Calculated properties

| crystal | symmetry | system | experiment | method | average volume per atom [Å³ per atom] |
|---|---|---|---|---|---|
| rhombohedral Ga3Al5As4Sb4 | R3m | - | - | PBEsol | 25.8 |
| Sc4Rh4Te3S | P-43m | - | - | r²SCAN+D3(BJ)-ATM | 19.6 |
| cubic RhPt | Pm-3m | - | - | HSE06 | 14.6 |
| SiP | R3m | - | SiP (Cmc21): volume = 20.64 Å³/atom (293 K, diffraction) | r²SCAN+D3(BJ) | 20.3 |
| trigonal Ge3S2Se4 | P-3m1 | - | - | r²SCAN+D3(BJ) | 21.8 |
| orthorhombic CsAlSeS | Ama2 | under uniaxial strain of -0.5% in the [001] direction | - | TM | 34.7 |
| tetragonal BeGaAlSe4 | I-4 | (001) biaxial strain, ε = -1.6% | - | HSE06 | 22.1 |
| Mg3ZnSTe3 | R3m | - | - | TM | 28.9 |